First-principles data

We ran r²SCAN on Gd2Sc2O in P4/mmm (at 8 GPa) and found that its density of states within about 0.2 eV of the Fermi level is 0.862 states/eV per atom, its spin polarisation near the Fermi level is -13.62 % and its largest spin moment on one atom is 6.894 μB.
We ran PBE0 on HfSn2S6 in P-31m and found that its theoretical smallest direct gap is 2.494 eV.
We ran SCAN on HfSn3S7Se in R3m (-2.4% biaxial strain in the (0001) plane) and found that its hole mass (harmonic mean over directions) is 0.797 m_e.
We ran r²SCAN on güggenite (MgCu2O3) (+1% uniaxial deformation along [100], cell otherwise fixed) and found that its mean distance to the nearest neighbour is 1.935 Å, its shortest distance from Cu to its first shell of neighbours is 1.901 Å and its longest distance from Cu to its first shell of neighbours is 2.041 Å.
We ran WC on Fe2O in P-3m1 and found that its net magnetic moment is 2.18 μB per atom.
We ran HSE on HoBi2O4I in P4/mmm and found that its theoretical band gap is 2.40 eV.
When VNiCl4I2 in C2/m is calculated with PBEsol+DMFT, the largest lasting moment of a d shell in the paramagnet is 2.113 μB and the largest instantaneous moment of a d shell is 2.483 μB.
When AuAgF6 in R-3 is calculated with HSE, the theoretical band gap is 1.26 eV.
When Au5Zn4Al in P4/mmm (lattice fixed to that of Pd5Zn4Al) is calculated with HSE12+SOC, the density of states within about 0.2 eV of the Fermi level is 0.179 states/eV per atom.
We ran r²SCAN on V7Rh in I4/mmm and found that its formation energy is -0.22 eV per atom.
When PtNiCu3Al5 in P4mm is calculated with HSE, the volume is 13.2 Å³ per atom.
We ran WC on cubic K2SnCl6 and found that its theoretical band gap is 1.92 eV.
We ran r2SCAN+rVV10 on Ru2RhAgAl6 in Amm2 and found that its formation energy is -0.61 eV per atom.
We ran HSE on Y3GaO6 in Cmc2_1 and found that its theoretical band gap is 5.48 eV. Experimentally, it has a band gap of 5.49 eV (powder, UV-visible absorption).
When Mg3Be4S3Te4 in R3m is calculated with GGA-PBEsol (remark: doubtful), the mean electron effective mass is 0.40 electron masses.
We ran GGA-PBEsol on AgCuCdSiTe4 in I-4 and found that its theoretical band gap is 0.25 eV.